Calculated properties

## tetragonal MgFeSn (P4/nmm), magnetic configuration: parallel
PBEsol results
magnetic moment per atom: 0.7 μB per atom

## Sr3IrO6 (Fm-3m)
vdW-DF-C09 results
magnetic moment per atom: 0.2 μB per atom

## D022 VPt3, (001) in-plane biaxial strain of +1.2%
r²SCAN results
magnetic moment per atom: 0.3 μB per atom
experiment: unstrained VPt3 (I4/mmm): saturation moment per atom 0.025 μB (4.2 K, high-field magnetization to 150 kOe)

## orthorhombic BaCu3O4 (Cmmm), [001] axis strained uniaxially by +1.5%
r²SCAN results
remark: doubtful
magnetic moment per atom: 0.1 μB per atom

## tetragonal LaCrCl2F4 (I4/mmm), (001) in-plane biaxial strain of +2%
PBEsol results
magnetic moment per atom: 0.4 μB per atom

## tetragonal NiBi2O6 (P4_2/mnm), spin-polarized, FM
BEEF-vdW results
magnetic moment per atom: 0.2 μB per atom

## tetragonal BaYMn4P4 (P4/mmm), external pressure of 3 GPa
r²SCAN results
magnetic moment per atom: 0.8 μB per atom

## VSnSe2Te2 (P2/m)
PBEsol+SOC results
remark: not the ground state
magnetic moment per atom: 0.1 μB per atom

## rhombohedral TbAgS2 (R-3m)
HSE06 results
magnetic moment per atom: 1.5 μB per atom

## tetragonal Ag2MnGeS4 (I-4), magnetic configuration: parallel
HSE06 results
magnetic moment per atom: 0.6 μB per atom

## alpha-ferric oxide (R-3c), external pressure of 10 GPa
optB88-vdW+SOC results
remark: doubtful: the result may owe much to the strain of another method's geometry
magnetic moment per atom: 0.4 μB per atom
experiment: Fe2O3 (α (hematite), R-3c) at ambient pressure: saturation moment per atom 0.002 μB (in a saturating field, along perpendicular to [111], weak ferromagnetic moment of canted antiferromagnet)

## hexagonal Mn3Al (P6_3/mmc), constrained to the Mn3Ga lattice
HSE06 results
magnetic moment per atom: 2.5 μB per atom

## orthorhombic Ag3VSe4 (Imm2)
BEEF-vdW results
magnetic moment per atom: 0.1 μB per atom

## orthorhombic Ni2O3 (nickel(III) oxide) (Cmcm)
r²SCAN results
magnetic moment per atom: 0.4 μB per atom

## Ru2Pt4CoCu (C222)
r²SCAN results
magnetic moment per atom: 0.4 μB per atom

## tetragonal Pt4NiCu5 (P4/mmm), (001) in-plane biaxial strain of +1%
TM results
magnetic moment per atom: 0.1 μB per atom

## tetragonal MnCo2Al2Ga2 (P-4m2)
PBEsol results
magnetic moment per atom: 0.2 μB per atom

## trigonal Ca3FeNb2O9 (P-3m1), external pressure of 12 GPa
optB88-vdW results
magnetic moment per atom: 0.0 μB per atom

## rhombohedral NaHoO2 (R-3m)
TASK results
magnetic moment per atom: 1.0 μB per atom

## zircon-type uranium(IV) silicate
HSE06 results
magnetic moment per atom: 0.3 μB per atom

## orthorhombic Fe14AlSn (Cmmm)
HSE12 results
magnetic moment per atom: 2.4 μB per atom

## CrPd2O6 (C2/m), spins ferromagnetic
TASK results
magnetic moment per atom: 0.2 μB per atom

## tetragonal Ca2Ti2As2OCl2 (I4/mmm), (001) in-plane biaxial strain of +1.5%
MS-B86bl results
magnetic moment per atom: 0.2 μB per atom

## cubic Nd3GeN (Pm-3m)
LDA results
magnetic moment per atom: 2.1 μB per atom